Calculated properties

We ran r2SCAN+rVV10 on a neutral hafnium interstitial in hexagonal HfTe2 (P63mc, hexagonal) (cell size N_atoms = 24) and found that its average DOS within approximately ±0.4 eV of the Fermi level is 0.414 states/eV per atom. We ran rMS-RPBEl on a neutral titanium-site vacancy (site 2 of 2) in triclinic Zr4Ti3N7 (P-1, triclinic) (cell size N_atoms = 28) and found that its average DOS within approximately ±0.4 eV of the Fermi level is 0.305 states/eV per atom. We ran vdW-DF on Se substituting for N (site 3 of 4) in Hf3Ti3C2N4 (P4mm) (1 in 16) and found that its average DOS within approximately ±0.4 eV of the Fermi level is 0.264 states/eV per atom. When a neutral calcium-site vacancy in hexagonal CaVB4 (P6/mmm, hexagonal) (cell size N_atoms = 24) is calculated with DFT-PBEsol, the average DOS within approximately ±0.4 eV of the Fermi level is 0.276 states/eV per atom. We ran HISS on germanium incorporated on the indium sublattice (9-fold site) in orthorhombic La5In3O (Fmmm, orthorhombic) (site fraction 1/12) (remark: doubtful: the average over energy may be far from the value at the Fermi level itself, and can even change the other way) and found that its average DOS within approximately ±0.4 eV of the Fermi level is 0.587 states/eV per atom. We ran DFT-HSE06 on indium incorporated on the aluminum sublattice in cubic V3Al (Pm-3n, cubic) (25% In substitution) and found that its average DOS within approximately ±0.4 eV of the Fermi level is 0.901 states/eV per atom. We ran DFT-HSE06 on monoclinic FePd3 (C2/m, monoclinic) and found that its average DOS within approximately ±0.4 eV of the Fermi level is 0.398 states/eV per atom, its spin polarization around the Fermi energy is -49.57 % and its max. atomic spin moment ms is 3.820 μB. Experimentally, FePd3 (Pm-3m) has an ordered moment of 3 μB (for Fe, a preliminary value, reduced to 0 K, by neutron diffraction, on an ordered as-cast sample). We ran DFT (LDA) on tetragonal Ti2VCN2 (I4mm, tetragonal) and found that its average DOS within approximately ±0.4 eV of the Fermi level is 0.480 states/eV per atom.